First-principles data

Crystal & Symmetry & System & Functional & Remark & Result & experiment \\
\hline
Ge2Si6TaTi3 & C222 & neutral vacant Ge site (Va_Ge), calculated in a cell of 24 atoms & vdW-DF-cx & - & D(E) averaged from about 0.4 eV below to about 0.4 eV above EF 0.441 states/eV per atom & - \\
S4Te4VW3 & P3m1 & As-for-Te substitution (As_Te) (site 2 of 4), 1 out of 16 & DFT-LDA & - & D(E) averaged from about 0.4 eV below to about 0.4 eV above EF 0.282 states/eV per atom; spin polarization near the Fermi level -6.76 %; cell spin magnetic moment 3.389 μB; largest local spin magnetic moment μ_spin 0.679 μB & - \\
Hf3N4Ti & P4/mmm & neutral vacant Hf site (Va_Hf) (site 2 of 2), calculated in a cell of 32 atoms & r2SCAN meta-GGA & - & D(E) averaged from about 0.4 eV below to about 0.4 eV above EF 0.341 states/eV per atom & - \\
Co7Pt & Fm-3m & - & MS-PBEl & - & D(E) averaged from about 0.4 eV below to about 0.4 eV above EF 0.786 states/eV per atom; spin polarization near the Fermi level -61.88 %; largest local spin magnetic moment μ_spin 1.897 μB & - \\
Cu3Zn & I4/mmm & Cd substituting for Zn, 1 in 9 & HSE06 hybrid DFT & - & D(E) averaged from about 0.4 eV below to about 0.4 eV above EF 0.227 states/eV per atom & - \\
CdIr2Mg3Si2 & Cm & - & vdW-DF2 & - & D(E) averaged from about 0.4 eV below to about 0.4 eV above EF 0.226 states/eV per atom & - \\
F6Na2Ru & P-31m & neutral Ru-on-Na antisite (Ru_Na), calculated in a cell of 27 atoms & DFT (PBEsol) & - & D(E) averaged from about 0.4 eV below to about 0.4 eV above EF 0.465 states/eV per atom; spin polarization near the Fermi level -85.79 %; cell spin magnetic moment 5 μB; largest local spin magnetic moment μ_spin 0.946 μB & - \\
Ca3PtZn3 & P-1 & - & r2SCAN meta-GGA & - & D(E) averaged from about 0.4 eV below to about 0.4 eV above EF 0.563 states/eV per atom & - \\
Al4Co7IrTa4 & Amm2 & middle dopant–dopant configuration & HSEsol & - & D(E) averaged from about 0.4 eV below to about 0.4 eV above EF 0.151 states/eV per atom; spin polarization near the Fermi level 91.22 %; cell spin magnetic moment 16 μB; largest local spin magnetic moment μ_spin 1.522 μB & - \\
MgO4V2 & I41/amd & - & r²SCAN+D3(BJ)-ATM & not the ground state & D(E) averaged from about 0.4 eV below to about 0.4 eV above EF 0.511 states/eV per atom; spin polarization near the Fermi level 99.44 %; largest local spin magnetic moment μ_spin 1.644 μB & ordered moment = 0.7 μB (for V, neutron diffraction) \\
CNS2Y4 & P2/m & - & DFT (PBEsol) & - & D(E) averaged from about 0.4 eV below to about 0.4 eV above EF 0.224 states/eV per atom & - \\
Ni4PdSc & F-43m & neutral Ni-on-Pd antisite (Ni_Pd), calculated in a cell of 24 atoms & HSE06 hybrid DFT & - & D(E) averaged from about 0.4 eV below to about 0.4 eV above EF 0.687 states/eV per atom & - \\
C3GeSi & Cm & neutral vacant Ge site (Va_Ge) (site 1 of 2), calculated in a cell of 50 atoms & HSE06 hybrid DFT & - & D(E) averaged from about 0.4 eV below to about 0.4 eV above EF 0.078 states/eV per atom & - \\
A15 Mo3Sn & Pm-3n & - & HSEsol & - & D(E) averaged from about 0.4 eV below to about 0.4 eV above EF 0.444 states/eV per atom & - \\
CaPd12Sn3 & P4/mmm & Pb substituting for Sn (site 2 of 2), 1 in 6 & DFT-LDA & - & D(E) averaged from about 0.4 eV below to about 0.4 eV above EF 0.567 states/eV per atom & - \\
AgC2GaV4 & P-6m2 & P-for-C substitution (P_C), 1 out of 8 & HSE06 hybrid DFT & - & D(E) averaged from about 0.4 eV below to about 0.4 eV above EF 0.444 states/eV per atom & - \\
Bi4In5Sn2 & P2/m & - & DFT (PBEsol) & - & D(E) averaged from about 0.4 eV below to about 0.4 eV above EF 0.516 states/eV per atom & - \\
Ga5LaPd & P4/mmm & Sr-for-La substitution (Sr_La), 1 out of 4 & HSE06 hybrid DFT & - & D(E) averaged from about 0.4 eV below to about 0.4 eV above EF 0.341 states/eV per atom & - \\
PdZn2Zr3 & P4/mmm & neutral Zr-on-Zn antisite (Zr_Zn), calculated in a cell of 24 atoms & HSE06 hybrid DFT & - & D(E) averaged from about 0.4 eV below to about 0.4 eV above EF 0.642 states/eV per atom & - \\
Ge4PdRh3Sr2 & P-4m2 & - & v2-sregTM & - & D(E) averaged from about 0.4 eV below to about 0.4 eV above EF 0.620 states/eV per atom & - \\
Ca2Ge3Pt & P6/mmm & La-for-Ca substitution (La_Ca) (next to 8 Ge and 4 Pt), 1 out of 8 & r2SCAN meta-GGA & - & D(E) averaged from about 0.4 eV below to about 0.4 eV above EF 0.270 states/eV per atom & - \\
Hf3S7TeZr & P3m1 & Y-for-Zr substitution (Y_Zr), 1 out of 4 & rVV10 & - & D(E) averaged from about 0.4 eV below to about 0.4 eV above EF 0.176 states/eV per atom & - \\
Mg5SrY4 & P4/mmm & neutral vacant Mg site (Va_Mg) (site 2 of 3), calculated in a cell of 40 atoms & r2SCAN meta-GGA & - & D(E) averaged from about 0.4 eV below to about 0.4 eV above EF 0.967 states/eV per atom & - \\
Ca5Ir3O12 & P-62m & Mg-for-Ca substitution (Mg_Ca) (7-fold site), 1 out of 10 & r2SCAN meta-GGA & - & D(E) averaged from about 0.4 eV below to about 0.4 eV above EF 0.500 states/eV per atom & - \\
Bi3Ca5O & Fmmm & As-for-Bi substitution (As_Bi) (9-fold site), 1 out of 12 & HSE12s & - & D(E) averaged from about 0.4 eV below to about 0.4 eV above EF 0.196 states/eV per atom & - \\
S4SnV & Imma & - & DFT-LDA & - & D(E) averaged from about 0.4 eV below to about 0.4 eV above EF 0.578 states/eV per atom; spin polarization near the Fermi level 37.38 %; largest local spin magnetic moment μ_spin 0.784 μB & - \\
C2N5Ti7 & R-3m & - & HSE06 hybrid DFT & - & D(E) averaged from about 0.4 eV below to about 0.4 eV above EF 0.280 states/eV per atom & - \\
AlFeMnMoV & R3m & neutral vanadium-on-Al antisite, calculated in a cell of 35 atoms & r2SCAN meta-GGA & - & D(E) averaged from about 0.4 eV below to about 0.4 eV above EF 0.610 states/eV per atom & - \\
CuHf4P & P4/mcc & Ni-for-Cu substitution (Ni_Cu), 1 out of 4 & HSE06 hybrid DFT & - & D(E) averaged from about 0.4 eV below to about 0.4 eV above EF 0.648 states/eV per atom & - \\
orthorhombic CuO2Sr & - & - & v2-sregTM & - & D(E) averaged from about 0.4 eV below to about 0.4 eV above EF 0.181 states/eV per atom & - \\
Ni7Zn & Fm-3m & - & DFT (PBEsol) & - & D(E) averaged from about 0.4 eV below to about 0.4 eV above EF 1.292 states/eV per atom; spin polarization near the Fermi level -45.39 %; largest local spin magnetic moment μ_spin 0.525 μB & - \\
AgHf2Nb & P4/mmm & - & HSEsol & - & D(E) averaged from about 0.4 eV below to about 0.4 eV above EF 0.819 states/eV per atom & - \\